DFT results

Task: estimate the r2SCAN meta-GGA result for Pt₂Li₆N₃ (space group Amm2, #38).
Answer: elongation of the equilibrium shape 3.08, flatness of the equilibrium shape 1.03, share of the equilibrium shape on its main form of face 45 %, mean surface energy of the equilibrium shape 0.67 J/m², formation energy of a 5 nm particle -0.369 eV per atom and sphericity of the equilibrium shape 0.80

Task: estimate the the study of a defect (r²SCAN, against HSE06's band edges) result for an interstitial Zn atom in cubic TiSrO₃.
Answer: defect's formation energy in mid-gap, under the growth that favours it 2.12 eV and interstitial's formation energy in mid-gap, from its element 2.12 eV

Q: What does HSE06 hybrid DFT give for AgSn8W7O32 (space group P1)?
A: The calculated least direct gap is 1.53 eV.

Task: estimate the r²SCAN+rVV10 result for Hf₅Si₃ (space group P6₃/mcm, #193).
Answer: density 11.15 g/cm³, energy above competing phases 38 meV/atom, cohesive energy 6.83 eV/atom and states at Fermi level 0.36 per eV per atom
In experiments on it, the density is 10.83 g/cm³ (Mn5Si3 type).

Task: estimate the r2SCAN meta-GGA result for a neutral Ba monovacancy in PtBaAs (space group P2₁3, #198).
Answer: change of the net moment by a vacancy 0.00 μB

Task: estimate the r2SCAN meta-GGA result for enargite-type Cu₃PS₄.
Answer: net moment 0.00 μB/atom

Task: estimate the r²SCAN+rVV10 result for the (010) facet of CdHg₂Se₃ (space group Cc, #9) (remark: perhaps lowered by a distortion).
Answer: surface energy 0.37 J/m2

Task: estimate the r2SCAN meta-GGA result for Ca4Ru6O19 (space group I23).
Answer: energy of formation -1.72 eV/atom

Q: What does r²SCAN+rVV10 give for CuTh₂ (space group I4/mcm, #140)?
A: The shear modulus is 33 GPa and the Young's modulus is 86 GPa.

Q: What does r2SCAN meta-GGA give for ilmenite CdTiO3 (space group R-3)?
A: The calculated least direct gap is 3.60 eV.
In the lab, CdTiO3 (R-3) shows a band gap of 3.98 eV (film, 125.07 nm, UV-Vis transmission).

Task: estimate the r2SCAN meta-GGA result for Ba2Sr(AsO4)2 (space group R-3m).
Answer: bulk modulus 81 GPa

Task: estimate the HSE06 hybrid DFT result for Sn₃Bi₂Te₆ (space group R-3m, #166).
Answer: net moment 0.00 μB/atom

Task: estimate the r2SCAN meta-GGA result for Ni₂SrP₄ (space group Fddd, #70).
Answer: energy of formation -0.73 eV/atom

Q: What does r2SCAN meta-GGA give for the (112) facet of In₃ZnBa (space group I4mm, #107)?
A: The surface energy is 0.63 J/m2.

Q: What does r2SCAN meta-GGA give for the (332) facet of GaTa₂ (space group I4/mcm, #140)?
A: The surface energy is 2.59 J/m2.

Q: What does r2SCAN meta-GGA give for CdNi4O8 (space group R-3m)?
A: The bulk modulus is 116 GPa.

Task: estimate the r2SCAN meta-GGA result for the (11-20) facet of Al₃Pd₂Sm (space group P6/mmm, #191).
Answer: work function 4.00 eV

Task: estimate the r2SCAN meta-GGA result for TaSc₁₆Bi₁₅S₄₈ (space group R3, #146) (remark: the magnetic order is undecided).
Answer: largest atomic moment 0.88 μB, magnetisation 0.01 T and lead of parallel spins over the best other order 0.0 meV per magnetic atom

Q: What does r2SCAN meta-GGA give for Ni₁₇Ca₅Ge₈ (space group Amm2, #38)?
A: The energy of the cheapest swap of two unlike atoms is 1.22 eV.

Task: estimate the r2SCAN meta-GGA result for GdNi4B (space group P6/mmm).
Answer: shear modulus 82 GPa and Young's modulus 212 GPa

Task: estimate the HSE06 hybrid DFT result for VTaO₄ (space group I4₁md, #109).
Answer: net moment 0.33 μB/atom

Task: estimate the r2SCAN meta-GGA result for Al₂Ti (space group I4₁/amd, #141).
Answer: energy of the cheapest swap of two unlike atoms 2.04 eV

Task: estimate the r²SCAN+rVV10 result for BaS₃ (space group P-42₁m, #113).
Answer: binding energy of a hydrogen-like donor 96.7 meV, orbital radius of a hydrogen-like donor 7.0 Å and static permittivity that screens a point charge 11.1

Q: What does r2SCAN meta-GGA give for a dilute Bi solute in Hf5N2 (space group C2/c)?
A: The heat of solution of Bi is 1.91 eV, the heat of solution of Bi at saturation is 2.30 eV and the change of volume by one atom of Bi is 3.9 Å³.

Q: What does r2SCAN meta-GGA give for Zr2Ta3Si4 (space group P21/c) (face: (0 1 0))?
A: The surface energy of the lowest termination of (010) is 2.34 J/m².

Task: estimate the r2SCAN meta-GGA result for Rh₃Ni₇ (space group C2/m, #12).
Answer: largest atomic moment 0.97 μB, magnetisation 0.87 T, size of the spin polarisation at Fermi level 65 % and lead of parallel spins over the best other order 84 meV per magnetic atom

Q: What does r2SCAN meta-GGA give for the (114) facet of BiPd₁₂Y₃ (space group P4/mmm, #123)?
A: The surface energy is 1.36 J/m2.

Task: estimate the r2SCAN meta-GGA result for the (012) surface of Ni3PtGe4 (space group P21/m) (remark: on (012), O next to Ge, H to Pt).
Answer: barrier to splitting adsorbed H2O in r2SCAN 0.63 eV, barrier to splitting gaseous H2O in r2SCAN 0.28 eV and transition-state energy for splitting H2O in r2SCAN 0.279 eV

Task: estimate the r²SCAN+D4 result for BiAgO₂ (space group P2₁/m, #11).
Answer: energy of formation -0.88 eV/atom

Q: What does r2SCAN meta-GGA give for Sn₁₈Hf₃₆SbP₁₇ (space group P-3m1, #164)?
A: The energy of formation is -0.85 eV/atom.

Q: What does r2SCAN meta-GGA give for NiTi₄C₂ (space group Cmcm, #63)?
A: The energy of formation is -0.72 eV/atom.

Q: What does HSE06 with spin-orbit coupling where it matters, averaged at 300 K, over all directions give for BeAg₂SiS₄ (space group I-4, #82)?
A: The mean hole mass in HSE06 is 1.17 mₑ.